Benchmark for LiScSi2O6 pyroxene (C2/c)

### Bulk modulus
| source | value | notes |
|---|---|---|
| AFQMC on the volume (with the RPA's size correction and r²SCAN's curve) | 111 GPa | calculated |
| r²SCAN | 112 GPa | calculated |
| expt. | 111 GPa | clinopyroxene HT-C2/c |

### Volume
| source | value | notes |
|---|---|---|
| HSE06 | 11.08 Å³/atom | calculated |
| AFQMC on the volume (with the RPA's size correction and r²SCAN's curve) | 10.97 Å³/atom | calculated |
| MACE-MPA-0 (machine-learned potential) | 11.46 Å³/atom | calculated |
| r²SCAN | 11.04 Å³/atom | calculated |
| PBEsol | 11.04 Å³/atom | calculated |
| PBE | 11.41 Å³/atom | calculated |
| r²SCAN+rVV10 | 10.92 Å³/atom | calculated |
| r²SCAN+D3(BJ) | 10.91 Å³/atom | calculated |
| rigid-ion Morse (force field) | 11.06 Å³/atom | calculated |
| expt. | 11.01 Å³/atom | diffraction |
| expt. | 11.02 Å³/atom | diffraction |